Calculated properties

With PBE+D3(BJ), we obtain for Cd3S2Se (I-4m2) a bulk modulus of 56 GPa.
Calculations on AlIn5Sb6 (No. 115) (external pressure of 6 GPa) with GGA-PBEsol yield a volume of 30 Å³/atom.
Calculations on SrCdO2 (P4/mmm) with GGA-PBEsol yield an energy of formation of -1.9 eV/atom.
Calculations on Zn6B2C3O3 (Pmm2) (at 9 GPa) with GGA-PBE yield a lattice constant a of 3.015 Å, a lattice constant b of 6.418 Å, a lattice constant c of 7.609 Å, a density of 5.616 g/cm³, a mean distance to the nearest neighbour of 1.733 Å and a shortest distance from C to its first shell of neighbours of 1.408 Å.
With r²SCAN, we obtain for chalcopyrite InCuSe2 (external pressure of 2 GPa) a volume of 24 Å³/atom. Measurements on InCuSe2 (I-42d) at ambient pressure find a volume of 24.24 Å³/atom (diffraction).
With PBE+U, we obtain for VInRbO4 (No. 44) an energy of formation of -2.1 eV/atom.
Calculations on Al4NiRhIr2 (No. 99) with GGA-PBEsol yield a density of states within about 0.2 eV of the Fermi level of 0.417 states/eV per atom.
Calculations on HgCl (I4/mmm) (on the lattice of HgBr) with HSE06@PBE yield a calculated band gap of 3.7 eV. Experimentally, unstrained HgCl (I4/mmm) has a band gap of 3.5 eV.
Calculations on GeSi5 (No. 119) (external pressure of 4 GPa) with Tersoff (force field) yield a volume of 20 Å³/atom.
With GGA-PBE, we obtain for ZrZnSb2 (No. 160) (using the ZnTiSb2 cell parameters) (remark: doubtful: the gap is so narrow that the bands may be inverted) a hole mass (harmonic mean over directions) of 0.473 m_e.
With AM05, we obtain for Mg4NSbCl2 (No. 119) an energy of formation of -0.9 eV/atom.
Calculations on chalcopyrite InCuS2 with PET-MAD-S 1.6+D3(BJ) (machine-learned potential) yield a volume of 21 Å³/atom. Measurements on InCuS2 (I-42d) find a volume of 21.04 Å³/atom (diffraction).
With vdW-DF-cx, we obtain for ordered In1.5Al0.5PBi (No. 160) a density of states within about 0.2 eV of the Fermi level of 0.154 states/eV per atom.
With GGA-PBE, we obtain for wurtzite InN a volume of 16 Å³/atom. Experiment gives it a volume of 15.39 Å³/atom (diffraction).
Calculations on Na4Au3 (Cmmm) (+1% biaxial strain in the (001) plane) with GGA-PBEsol yield a longest distance from Au to its first shell of neighbours of 3.083 Å and a strain normal to the (001) plane of -0.245 %.
With GGA-PBEsol, we obtain for Au2Ag3In3 (Pmm2) (-4.5% uniaxial strain along [100]) a density of states within about 0.2 eV of the Fermi level of 0.308 states/eV per atom and a uniaxial stress, positive in tension of -1.508 GPa.
Calculations on Co4Cr3YO12 (No. 204) with PBE+U yield a largest spin moment on one atom of 3.000 μB.
With GGA-PBE, we obtain for CdI2-type IrTe2 (+2.25% uniaxial strain parallel to [11-20]) a calculated band gap of 0.0 eV. Experimentally, unstrained IrTe2 (C2/m) has a band gap of 0 eV (a metal, no gap).
Calculations on ordered Rb1.5K1.5CuO (No. 115) with AM05 yield a volume of 32 Å³/atom.
With GGA-PBEsol, we obtain for VCaSrO4 (No. 107) an energy of formation of -2.9 eV/atom.
With GGA-PBEsol, we obtain for Ti3AlC2 (P63/mmc) (-3% biaxial strain in the (0001) plane, other dimensions held) (remark: doubtful: the average over energy may be far from the value at the Fermi level itself, and can even change the other way) a density of states within about 0.4 eV of the Fermi level of 0.334 states/eV per atom.
Calculations on SnSb2O6 (No. 146) (+1% uniaxial strain parallel to [11-20]) with PBE+D3(BJ) yield a mean electron mass of 1.32 m_e.
With GGA-PBE, we obtain for a sheet of GaTe (-0.75% biaxial strain in its plane) a mean electron mass of 0.28 m_e.
With GGA-PBEsol, we obtain for NiCoIn (P63/mmc) (remark: doubtful: it includes the strain energy of another functional's geometry) an energy of formation of 0.2 eV/atom.